Simulation summary

WMoS₄ (space group P-6m2, no. 187) | HSE06@PBE | computed band gap Eg: 1.41 eV [expt.: WMoS4 (alloy, P63/mmc): band gap 1.4 eV (photoluminescence at ambient conditions)]
SbCoS₃ (space group P4mm, no. 99), at 5 GPa | DFT-PBEsol | cell volume per atom: 17.4 Å³/atom